| Formula | Symmetry | Functional | Mean atomic volume [Å³ per atom] | experiment |
|---|---|---|---|---|
| LaCl<sub>3</sub> | Fm-3m | GGA-PBEsol | 21.4 | - |
| ZnPb<sub>2</sub>STe<sub>2</sub> | P-3m1 | GGA-PBEsol | 27.0 | - |
| PbFCl-type CaFCl | - | r²SCAN | 17.2 | volume 17.23 Å³/atom (diffraction) |
| A15 V<sub>3</sub>Si | - | GGA-PBE | 13.0 | volume 13.03 Å³/atom (diffraction) |